compound; symmetry; case; method; remark; result; measured
molybdenum trioxide-II; -; F_O (site 2 of 3), 1 in 24; r2SCAN+rVV10; doubtful: the moment doesn't fit the electron count, so bands are partly filled on this k-mesh; "net spin magnetic moment per cell 0.556 Bohr magnetons; highest spin magnetic moment among all atomic sites 0.062 Bohr magnetons"; -
(112̄0)-oriented B₂NP surface; R3m; 8.7 Å film; revPBE; -; CBM depth below vacuum 4.4 eV; -
Fe2CoNi; Cm; (010) surface, 7.5 Å film; DFT (PBE); -; surface energy per unit area 2.3 J/m²; -
(112̄0)-oriented wurtzite cadmium sulfide surface; P6₃mc; 8.3 Å film; PBEsol+D3(BJ); -; surface energy per unit area 0.7 J/m²; -
WMoS₂Se₂; Pm; neutral Vac_Mo (next to 2 S and 4 Se), 24-atom cell; DFT (PBE); -; theoretical HOMO-LUMO gap 0.000 eV; -
cubic perovskite lead metastannate; Pm3̄m; neutral Vac_Pb, 40-atom cell, from the pure elements; PET-OMAD-S (machine-learned potential); -; formation energy E_f 3.5 eV; -
Mn-Co-Cu-Al compound Mn₂CoCuAl₄; Pmmm; -; DFT (PBE); -; magnetization M 0.5 μB per atom; -
Pd-Ga compound Pd₂Ga; Pnma; -; DFT (PBEsol); -; formation energy from the elements -0.7 eV per atom; formation enthalpy = -193 kJ/mol (give or take 0.021, by high-temperature direct synthesis calorimetry)
alpha-titanium; -; neutral Hᵢ, 36-atom cell, from the pure elements; DFT (r2SCAN); -; formation energy E_f -0.5 eV; -
Ti-Ru-Cu compound Ti₂RuCu; P4/mmm; -; DFT (PBEsol); -; "electronic density of states near the Fermi level (within about 0.2 eV) 0.958 states/eV per atom; mean carrier speed at the Fermi energy 2.668 10⁵ m/s"; -
Sr₄Se₃S; Pm3̄m; -; DFT (LDA); -; conduction-band effective mass 0.36 m_0; -
In₄P₃As; R3m; Cd_In (site 4 of 4), 1 in 16; DFT (r2SCAN); -; substitutional energy 1.1 eV; -
Si (silicon); Ia3̄; (110) face, 7.0 Å film, hydrogen-capped; hybrid DFT (HSE06); -; theoretical E_g^dir 1.803 eV; bulk Si (BC8, Ia-3): band gap = 0.03 eV (direct)
WMoC; P21212; P substituting for C (next to 2 Mo and 4 W), 25% P; DFT (r2SCAN); -; "cell length a 4.764 Å; unit-cell parameter b 5.456 Å; unit-cell parameter c 6.185 Å; doped-site bond distance d_avg, averaged over the 6 nearest neighbours 2.333 Å; relative variation of the volume per atom 7.822 %"; -
(111)-oriented fluorite calcium fluoride surface; -; 12.7 Å film; WC; -; valence band maximum below the vacuum level 8.1 eV; CaF2 (Fm-3m): ionisation energy = 11.96 eV (printed as work function, Fermi energy plus half the gap)
HfTiN (hafnium titanium nitride); Pmn2₁; (110) face, 8.0 Å film; DFT (PBEsol); -; "average distance from each atom to its closest neighbor 2.072 Å; geometric slab thickness excluding atomic radii 6.575 Å; shortest interatomic distance d_min 1.998 Å"; -
SrPd2As2; I4/mmm; -; DFT (PBE); -; electronic density of states near the Fermi level (within about 0.4 eV) 0.452 states/eV per atom; -
(001)-oriented C54 titanium disilicide surface; Fddd; 4.2 Å film; PET-MAD-S 1.6 (machine-learned potential); -; surface energy per unit area 1.9 J/m²; -
ZrTi₄N₅ (zirconium titanium nitride); Immm; (001) face, 15.2 Å film; DFT (PBEsol); -; electron work function 3.1 eV; -
Ti₂CoNiSi₂ (titanium cobalt nickel silicide); Pmn2₁; -; PET-OMat-S (machine-learned potential); -; volume 13 Å3/atom; -
Sn₃Ge₆Si; Cm; neutral Liᵢ, 30-atom cell, from the pure elements; vdW-DF-cx; doubtful: it includes the strain energy of another functional's geometry; formation energy E_f -0.2 eV; -
(112̄0)-oriented InGaAsP surface; P3m1; 6.2 Å film; DFT (PBEsol); -; valence band maximum below the vacuum level 5.4 eV; -
Mo-Ir-Pt compound Mo₆IrPt; Pm3̄; Pb_Pt, 1 in 4; WC; doubtful: the average over energy may be far from the value at the Fermi level itself, and can even change the other way; electronic density of states near the Fermi level (within about 0.4 eV) 1.043 states/eV per atom; -
(110)-oriented rutile titanium dioxide surface; -; 9.7 Å film; DFT (LDA); -; valence band maximum below the vacuum level 7.7 eV; ionisation energy = 8.2 eV ((110) face)